Computed values

At the HSE06+D3 level, monoclinic cesium bismuth telluride CsBi4Te6 [C2/m] shows a volume of 34.8 A^3/atom. Experimentally, CsBi4Te6 (C2/m) has a volume of 36.49 Å³/atom (293 K, diffraction).
According to r²SCAN+rVV10, A15 GaV3 (remark: in its own antiferromagnetic order) has a magnetic moment per atom of 0.00 μ_B/atom.